Simulation summary

1. ErBO3 in R-3c: r²SCAN formation energy -3.38 eV per atom
2. Lu₂Te in #166: r2SCAN+rVV10 share of sunlight that a flat surface absorbs 52 %, plasmonic quality −ε1/ε2 at 633 nm 0.06, reflectance at 633 nm 45 %, transmittance of daylight through a film 10 nm thick 44 %, contrast of the reflectance between polarisations at 633 nm 4 points
3. GaNaTeS in #9: r2SCAN, of the electrons alone, at long wavelengths birefringence 0.305, refractive index 2.361
4. antiperovskite Na₃HSe: r²SCAN density-of-states mass of the electrons 0.74 mₑ, electron mass in the lightest direction 0.35 mₑ, electron mass in the heaviest direction 0.35 mₑ, electrons' distance to the next band at their edge 2.84 eV, density-of-states mass of the holes 5.10 mₑ, hole mass in the lightest direction 1.19 mₑ
5. OsRuGe₃ in #30: r2SCAN+rVV10 lowest optical vibration at Γ 60 cm⁻¹, highest vibration at Γ, with the longitudinal shift 347 cm⁻¹, mean frequency of the polar vibrations 85 cm⁻¹
6. SnSr₄Te₅ in #44: r²SCAN calculated least direct gap 1.14 eV
7. KAlF4 in P-62m: DFT-LDA formation energy -3.58 eV per atom
8. BaTi2O5 in C2/m: r²SCAN calculated Kane energy of the transition across the least direct gap 0.19 eV
9. Ir₁₅Mo₃Li₂ in #12: GGA-PBEsol volume 13.9 Å³ per atom
10. AgI in F-43m: r2SCAN+rVV10 largest coupling of a longitudinal thickness vibration 2.9 %, largest longitudinal piezoelectric strain coefficient 20.7 pC/N, largest longitudinal piezoelectric stress coefficient 0.26 C/m², largest longitudinal piezoelectric voltage coefficient 320.8 mV m/N, hydrostatic piezoelectric coefficient 0.0 pC/N, largest piezoelectric shear coefficient 35.8 pC/N
11. ZnNiLiGe in #216: r²SCAN calculated band gap 0.00 eV
12. forsterite (magnesium orthosilicate) in #62: r²SCAN net magnetic moment 0.00 μB per atom
13. La2MgNi2 in P4/mbm: r²SCAN resistivity at 300 K 69.0 μΩ cm
14. YTe in Pm-3m: GGA-PBEsol density 6.93 g/cm³, states at Fermi level 0.84 per eV per atom
15. Be₄Cu₃As in #229: r²SCAN volume 10.4 Å³ per atom
16. cubic perovskite potassium cobalt fluoride: r2SCAN+U largest atomic moment 2.63 μB, magnetisation 0.00 T, lead of parallel spins over the best other order -51 meV per magnetic atom [experiment: ordered moment 3.3 μB (perovskite, for Co)]
17. ThCuKSe₃ in #63, gap: HSE06, wavelength: 589, thickness: 500: r2SCAN with independent particles and HSE06's gap, at 589 nm refractive index at 589 nm, if that lies below the direct gap 2.59, birefringence at 589 nm, if that lies below the direct gap 0.302
18. AuTl2 in I4/mcm: r²SCAN formation energy -0.04 eV per atom
19. InMgAgI₆ in #146: optB86b-vdW volume 35.0 Å³ per atom
20. WAlO₃F₃ in #146: r²SCAN density 5.21 g/cm³, cohesive energy 5.87 eV/atom
21. AgAlGe in Ama2: GGA-PBEsol formation energy 0.13 eV per atom
22. BiAuSr in #186: r²SCAN volume 29.9 Å³ per atom [experiment: BiAuSr (P63/mmc): volume 28.80 Å³/atom (diffraction)]
23. In₄RhCa in #51: r²SCAN volume 23.0 Å³ per atom
24. Sc2IrAu in Fm-3m: GGA-PBEsol logarithmic mean energy of the phonons that couple 8.8 meV, London penetration depth without defects 40 nm, coherence length without defects 3017 nm, product of λ and the phonons' mean square energy 81 meV²